Calculated properties

With LDA, we obtain for LiNbPtZn in F-43m (remark: without LO-TO splitting) a highest Γ-point phonon frequency of 423 cm⁻¹. With PBEsol+SOC, we obtain for rhombohedral Ru-Co compound Ru7Co in R-3m, rhombohedral a net magnetic moment μ of 0.21 μB per atom. Calculations on monoclinic gallium(II) bromide in Cm, monoclinic (in the GaI2 lattice) with r2SCAN+rVV10 (remark: doubtful) yield a conduction-band effective mass of 1.14 m_0. With r2SCAN, we obtain for tetragonal cobalt iridium rhodium silicide (Co4IrRhSi2) in P-4m2, tetragonal (remark: doubtful: it relaxed to a cell whose proportions differ from the given one's by over 8%) a net magnetic moment μ of 0.82 μB per atom. With PBEsol, we obtain for tetragonal Ir-Co compound IrCo8 in I4/mmm, tetragonal a net magnetic moment μ of 1.45 μB per atom. With PBEsol, we obtain for orthorhombic magnesium zirconium trioxide in Amm2, orthorhombic a heat of formation of -2.83 eV atom⁻¹. Calculations on trigonal iron aluminum silicide (Fe3Al2Si) in P-3m1, trigonal with PBEsol+SOC yield a calculated Eg of 0.00 eV. In experiments on unstrained CdO (Fm-3m), the volume is 12.95 Å³/atom (diffraction). Calculations on CdO in Fm-3m (-3% uniaxial strain along [001]) with vdW-DF3-opt2 yield a mean atomic volume of 13.2 Å^3/atom. When unstrained PbO2 (P42/mnm) is measured, the volume is 13.87 Å³/atom (diffraction). Calculations on orthorhombic lead(IV) oxide in Pnma, orthorhombic (uniaxial strain ∥ [010]: +2%) with r2SCAN yield a mean atomic volume of 13.5 Å^3/atom. Calculations on cubic potassium rubidium uranium oxide (KRbU2O6) in Fm-3m, cubic (uniaxial strain ∥ [111]: +1%) with PBEsol yield a strong-absorption onset (α = 10 μm⁻¹) of 3.116 eV, a reflectance R at λ = 589 nm of 17.39 %, a refractive index at 589 nm of 2.430, an imaginary part of the refractive index at 589 nm of 0.002, a refractive index at 193 nm of 1.813 and an imaginary part of the refractive index at 193 nm of 1.177. With r2SCAN, we obtain for rhombohedral gold boride (Au4B) in R-3m, rhombohedral a heat of formation of 0.28 eV atom⁻¹. Calculations on monoclinic sodium gallium phosphide (NaGaP) in C2/m, monoclinic with PET-OMat-S (machine-learned potential) (remark: without LO-TO splitting) yield a highest Γ-point phonon frequency of 307 cm⁻¹. Experiment gives unstrained TaSrNO2 (I4/mcm) a band gap of 2.1 eV. Calculations on orthorhombic TaSrNO2 in Pmc21, orthorhombic (uniaxial strain ∥ [010]: -2%) with HSE06 yield a calculated Eg of 2.29 eV. Calculations on tetragonal magnesium cadmium zinc sulfide (Mg3Cd2ZnS6) in P-4m2, tetragonal with PBEsol yield a mean atomic volume of 22.6 Å^3/atom. With r2SCAN, we obtain for orthorhombic La4AsPTe2 in Pmm2, orthorhombic ((001) biaxial strain, ε = -2%) a N(E) within ~0.2 eV of EF of 0.334 states/eV per atom, a strain energy of 9.617 meV/atom and an average in-plane normal stress (+ tensile, − compressive) of -2.547 GPa. With LDA, we obtain for tetragonal Zr-Rh-Al compound ZrRhAl5 in P4/mmm, tetragonal ((100) biaxial strain, ε = -2.4%) a N(E) within ~0.2 eV of EF of 0.322 states/eV per atom, a strain energy of 18.32 meV/atom and an average in-plane normal stress (+ tensile, − compressive) of -7.639 GPa. Calculations on tetragonal Pt-Co-Ni compound Pt4CoNi5 in P4/mmm, tetragonal with LDA yield a C13 of 214.5 GPa, a C33 of 306.0 GPa, a C44 of 142.5 GPa, a maximum local spin moment of 1.769 μB, a magnetocrystalline anisotropy energy (positive for an easy axis) of 0.373 meV/atom and a MAE per unit volume (positive for easy-axis anisotropy) of 4.949 MJ/m³. Calculations on cubic rubidium magnesium manganese fluoride (Rb2MgMnF6) in Fm-3m, cubic (FM) with r2SCAN-L (remark: doubtful: it includes the strain energy of another functional's geometry) yield a heat of formation of -3.10 eV atom⁻¹. With r2SCAN+rVV10, we obtain for rhombohedral sodium ruthenium bromide (Na2RuBr6) in R-3, rhombohedral a ρ of 4.251 g/cm3, a ⟨dNN⟩ of 2.587 Å, a lattice parameter a of 6.977 Å, a length of lattice vector c of 17.41 Å and an average Na-site bond length (6 nearest neighbors) of 2.930 Å. Calculations on triclinic vanadium molybdenum boride (VMo3B4) in P-1, triclinic with PET-OMAD-S (machine-learned potential) yield a heat of formation of -0.64 eV atom⁻¹. Calculations on trigonal TaLaN2O in P3221, trigonal with LDA yield a heat of formation of -2.32 eV atom⁻¹. With r2SCANh, we obtain for monoclinic titanium tin oxide (Ti3SnO8) in P2, monoclinic (uniaxial strain ∥ [100]: -0.75%) a calculated minimum vertical band gap of 3.850 eV. With HSE06, we obtain for cubic Li4HF3 in Pm-3m, cubic (uniaxial strain ∥ [111]: -1.5%) (remark: doubtful: two programs disagree under PBEsol) a conduction-band effective mass of 1.21 m_0. Calculations on SbTeSe3 in P21/m with HSE06 yield a N(E) within ~0.2 eV of EF of 0.337 states/eV per atom.